First-principles data

melilite-type Sr2CdGe2OS6, on the r2SCAN structure / LC-ωPBE / calculated band gap: 8.80 eV [measured: band gap 3.62 eV (optical)]